crystal & space group & theory & formation energy [eV atom⁻¹] & measured \\
\hline
NaOH (caustic soda) & R3m, No. 160 & r²SCAN+D3 & -1.44 & NaOH (Cmcm): formation enthalpy -425.8 kJ/mol (powder, 298.15 K, solution calorimetry in water) \\
VMn2F6 & P4_2/mnm, No. 136 & r²SCAN+U+rVV10 & -2.96 & - \\
HfGeSe & P4/nmm & PBE & -0.93 & - \\
MoNiBe & Cmcm & r²SCAN & -0.22 & - \\
CdGeO3 (cadmium metagermanate) & C2/c, No. 15 & HSE06 & -1.51 & - \\
Pb2SnO4 & Pbam & r²SCAN+rVV10 & -1.58 & - \\
A-lanthanum(III) oxide & - & r²SCAN+rVV10 & -3.74 & formation enthalpy -1794 kJ/mol (A-type) \\
CuTlO2 & Cmcm, No. 63 & r²SCAN & -0.67 & - \\
Hg2Mg4Sr3Ge6 & I4/mmm, No. 139 & r²SCAN & -0.44 & - \\
K2NiO3 & Cmcm & r²SCAN+rVV10 & -1.26 & - \\
AuCuI4 & P2/c, No. 13 & HSE06 & -0.17 & - \\
V2Fe2O7 & P-1, No. 2 & r²SCAN & -2.17 & - \\
Ca2MgTl & Fm-3m & r²SCAN & -0.33 & - \\
CsNaCoI4 & I-4 & r²SCAN+rVV10 & -1.02 & - \\
InGaSe2 & Pm & r²SCAN+rVV10 & -0.65 & - \\
NiCoO5P & Imma, No. 74 & r²SCAN & -1.75 & - \\
double perovskite PtZnLa2O6 & - & r²SCAN & -2.46 & - \\
ScKBr4 & C2/c, No. 15 & r²SCAN & -1.97 & - \\
MnCuBr4 & P2/m, No. 10 & r²SCAN+U & -0.80 & - \\
Al2PuTh2 & P4/mbm, No. 127 & PBE & -0.14 & - \\
La4Sn2BrCl3 & P-3m1 & r²SCAN+rVV10 & -1.88 & - \\
TiNb4Si3 & I4/mcm & r²SCAN & -0.80 & - \\
Ca3NF3 & Pm-3m, No. 221 & r²SCANh & -3.10 & - \\
SiNCl & Pca21 & PBE & -1.17 & - \\